1. orthorhombic Ag$_2$SiSSe$_2$ in Cmc2$_1$: DFT-PBEsol electron effective mass m* 0.14 m0
2. tetragonal CrSn$_2$Te$_2$F$_2$ in P$\bar{4}$m2, (001) plane strained biaxially by +4.5%: DFT-PBEsol (remark: not the ground state) near-Fermi-level density of states (DOS, window half-width ≈ 0.4 eV) 0.591 states/eV per atom, largest single-site spin moment (m$_{max}$) 3.295 μB, strain energy E$_s$ 13.94 meV atom⁻¹, mean in-plane stress σ$_∥$ (positive = tensile) 1.672 GPa
3. ZrNbFe2P2 in Pmn21, +1.5% shear strain between [001] and [010]: hybrid DFT (HSE06) strain energy E$_s$ 1.516 meV atom⁻¹, σ$_{shear}$ 2.505 GPa
4. W2Mo2Ni in P1, -1.5% biaxial strain in the (001) plane: PET-OMat-S (machine-learned potential) cell volume per atom 15.0 A^3/atom
5. monoclinic C$_{16}$H$_{28}$CuN$_2$O$_2$ in C2/c: r²SCAN+D4 cell volume per atom 8.7 A^3/atom [experiment: volume 9.14 Å³/atom (173 K, diffraction)]
6. orthorhombic Sn$_3$Ge$_2$ in Imm2, -1% uniaxial strain parallel to [001]: DFT-PBEsol cell volume per atom 29.6 A^3/atom
7. monoclinic FeLaC$_2$ in Cc, at the lattice parameters of CeFeC$_2$: DFT-PBEsol near-Fermi-level density of states (DOS, window half-width ≈ 0.2 eV) 0.656 states/eV per atom, electron spin polarization in an energy window around E$_F$ -45.19 %, largest single-site spin moment (m$_{max}$) 0.741 μB
8. cubic AlFeRu$_2$ in Fm$\bar{3}$m, (110) plane strained biaxially by +0.8%: DFT (r2SCAN) (remark: not the ground state) magnetization M 0.81 μ_B/atom
9. tetragonal AlRh$_2$YGe in P4/nmm: DFT (r2SCAN) mass per unit volume 7.479 g/cm³, mean distance to the closest neighbouring atom 2.598 Å, cell parameter a 4.084 Å, lattice parameter c 10.50 Å, avg. NN distance at the Al site (4 neighbors) 2.498 Å
10. orthorhombic GaSc$_2$Sb in Cmcm, -1.2% uniaxial strain parallel to [001]: HSEsol near-Fermi-level density of states (DOS, window half-width ≈ 0.2 eV) 0.327 states/eV per atom, strain energy E$_s$ 1.219 meV atom⁻¹, uniaxial stress (+ tensile, − compressive) -1.468 GPa
11. trigonal MoV$_2$CrN$_4$ in P$\bar{3}$m1, (0001) plane strained biaxially by +1%: PET-OMAD-S (machine-learned potential) strain energy E$_s$ 3.620 meV atom⁻¹, mean in-plane stress σ$_∥$ (positive = tensile) 6.644 GPa
12. tetragonal Ru$_4$ZrMg$_2$Ge in P4/mmm: AM05 near-Fermi-level density of states (DOS, window half-width ≈ 0.2 eV) 0.975 states/eV per atom
13. rhombohedral Fe$_2$Sb$_3$ in R$\bar{3}$c: hybrid DFT (HSE06) near-Fermi-level density of states (DOS, window half-width ≈ 0.2 eV) 0.296 states/eV per atom, electron spin polarization in an energy window around E$_F$ 16.16 %, largest single-site spin moment (m$_{max}$) 3.066 μB
14. monoclinic Fe$_2$MnSiGe in Pm: DFT (r2SCAN) theoretical E$_{gap}$ 0.00 eV
15. tetragonal Ni$_3$PtFe$_2$Mn$_4$ in P4mm: MACE-MPA-0 (machine-learned potential) C44 125.6 GPa, Poisson's ratio (Hill) 0.316
16. rhombohedral Al$_8$As$_3$Sb$_5$ in R3m, 4 GPa: hybrid DFT (HSE06) (V − V$_0$)/V$_0$ -5.559 %
17. monoclinic C$_{14}$H$_{10}$N$_2$ in P2$_1$/c, 2 GPa: SCAN+rVV10 cell volume per atom 8.0 A^3/atom [experiment: C14H10N2 (P21/c) at ambient pressure: volume 9.51 Å³/atom (296 K, diffraction)]
18. CaIn2O4 in Fd-3m: BEEF-vdW (remark: without LO-TO splitting) highest optical phonon frequency at Γ 563 cm⁻¹
19. monoclinic Al$_9$Cu$_2$ in P2$_1$/c: r²SCAN-L theoretical E$_{gap}$ 0.00 eV
20. monoclinic Mg$_2$Hg$_4$SeTe$_5$ in Cm: N12 (remark: doubtful: it includes the strain energy of another functional's geometry) enthalpy of formation -0.33 eV atom⁻¹
21. orthorhombic Sn$_3$GeSi$_2$ in C222$_1$: hybrid DFT (HSE06) enthalpy of formation 0.11 eV atom⁻¹
22. orthorhombic Cu$_4$AuIr in Pmmm: DFT-PBEsol mass per unit volume 13.87 g/cm³, mean distance to the closest neighbouring atom 2.589 Å, cell parameter a 2.669 Å, lattice parameter c 8.023 Å, avg. NN distance at the Ir site (12 neighbors) 2.606 Å
23. monoclinic Al$_6$Cu$_3$Ni$_2$Co in Pm, (001) plane strained biaxially by +3%: DFT-PBEsol near-Fermi-level density of states (DOS, window half-width ≈ 0.4 eV) 0.337 states/eV per atom, largest single-site spin moment (m$_{max}$) 0.000 μB, strain energy E$_s$ 14.48 meV atom⁻¹, mean in-plane stress σ$_∥$ (positive = tensile) 6.298 GPa
24. cubic Co$_2$Ta in Fd$\bar{3}$m: OFR2 cell volume per atom 12.2 A^3/atom [experiment: volume 12.59 Å³/atom (diffraction)]
25. tetragonal Al$_5$NiCo$_2$ in I4mm: r²SCAN+rVV10 near-Fermi-level density of states (DOS, window half-width ≈ 0.2 eV) 0.511 states/eV per atom
26. tetragonal MoNb$_8$ in I4/mmm: DFT (r2SCAN) near-Fermi-level density of states (DOS, window half-width ≈ 0.2 eV) 1.238 states/eV per atom, VRH shear modulus G 22.05 GPa, Hill Young's modulus E$_H$ 63.60 GPa, C11 268.4 GPa, C12 139.4 GPa, C13 142.2 GPa
27. monoclinic C$_7$H$_3$IN$_4$ in P2$_1$: r²SCAN+D3(BJ) hole conductivity effective mass (directional harmonic mean) 1.870 m0
28. La6C2SnSb in Fm-3m: hybrid DFT (HSE06) enthalpy of formation -0.64 eV atom⁻¹
29. tetragonal TiSiP in P4/nmm, +0.5% uniaxial strain parallel to [110]: DFT (r2SCAN) near-Fermi-level density of states (DOS, window half-width ≈ 0.2 eV) 0.332 states/eV per atom, strain energy E$_s$ 0.359 meV atom⁻¹, uniaxial stress (+ tensile, − compressive) 1.609 GPa
30. monoclinic WNbTaZrS$_8$ in Cm: r²SCAN+D3(BJ) theoretical E$_{gap}$ 0.00 eV
31. CdYCu4 in F-43m: MS-PBEl cell volume per atom 15.3 A^3/atom
32. In2Al5Sb6As in R3m: PBEsol0 theoretical minimum vertical band gap 1.285 eV